First-principles data

Compound, Symmetry, System, measured, Theory, Remark, ΔH_f [eV atom⁻¹]
InLiS, P4/mmm, -, -, DFT-PBE, -, -0.57
Ge2SSe, Pmn21, -, -, DFT (LDA), doubtful: it includes the strain energy of another functional's geometry, -0.23
Fe2Ni, Fd-3m, -, -, DFT-PBEsol, -, 0.20
Cu6GaBi, P-6m2, -, -, AM05, doubtful: it includes the strain energy of another functional's geometry, 0.14
Ga3AlO6, R3, -, -, DFT-PBE, -, -2.09
ZrNi6Ge3Si3, P-6m2, -, -, DFT-PBEsol, -, -0.52
Co3Pd3In2Sn2, Pmm2, -, -, DFT-PBEsol, -, -0.12
Sn4PbGe3, P3m1, -, -, DFT-PBE, -, 0.10
InSb (indium antimonide), P4/mmm, started as P4/mmm, "InSb (F-43m): formation enthalpy -34.1 kJ/mol, or -0.1767 eV/atom (298 K, tin solution calorimetry)", DFT-PBE, doubtful: it includes the strain energy of another functional's geometry, 0.10
inverse spinel MgGa2O4, Imma, -, -, SevenNet-0+D3(BJ) (machine-learned potential), -, -2.26
LiAu6Cd, P4/mmm, -, -, DFT-PBEsol, -, -0.24
In2GaP3, Imm2, -, -, DFT-PBEsol, -, -0.26
Au2PCl, R3m, -, -, DFT-PBEsol, -, 0.05
Al3AsSb2, Imm2, -, -, revPBE, -, -0.30
CdNiSeTe, Cm, -, -, PET-OMat-S (machine-learned potential), -, -0.26
LiPSe2, Cc, -, -, DFT-PBE, -, -0.52
AlB5N6, R32, -, -, DFT-PBEsol, doubtful: it includes the strain energy of another functional's geometry, -1.14
CuGaO2, P3m1, -, -, MACE-MPA-0 (machine-learned potential), doubtful: it includes the strain energy of another functional's geometry, -1.15
Rb2Pd3Se4, Fddd, -, -, MACE-MPA-0 (machine-learned potential), -, -0.73
SnSiGe2, P3m1, P3m1 order with 17% unlike pairs, -, LAK, doubtful: it includes the strain energy of another functional's geometry, 0.13
PtSi, P63/mmc, -, PtSi (Pnma): formation enthalpy -120 kJ/mol (298.15 K), DFT-PBEsol, doubtful: it includes the strain energy of another functional's geometry, -0.57
AgBiSe2, P4/mmm, -, "AgBiSe2 (P-3m1): formation enthalpy -94.1 kJ/mol (298 K, EMF)", revPBE+D3(BJ), -, -0.17
GeSb2Se2Te2, R3m, -, -, DFT-r2SCAN, doubtful: it includes the strain energy of another functional's geometry, -0.14
YLuAl2O6, R3, -, -, DFT-PBEsol, -, -3.23
GaB5N5Sb, P3m1, -, -, MACE-MPA-0 (machine-learned potential), doubtful: it includes the strain energy of another functional's geometry, -0.18
Ti3Zn, Pm-3m, -, -, DFT-PBEsol, -, -0.13
Pb2SSe, R-3m, -, -, WC, doubtful: it includes the strain energy of another functional's geometry, -0.53
YInGa4Al2N8, Cm, -, -, PET-MAD-S 1.6 (machine-learned potential), -, -0.89
CdZn2Al2O6, R3m, -, -, DFT-PBE, doubtful: it includes the strain energy of another functional's geometry, -1.99
AlBNP, P-6m2, -, -, PBE+D3(BJ), -, -0.46
HfZrTi2O8, I-4, -, -, MACE-MPA-0+D3(BJ) (machine-learned potential), -, -3.44
BaCaCu2Si2, Pmm2, -, -, DFT-PBEsol, -, -0.30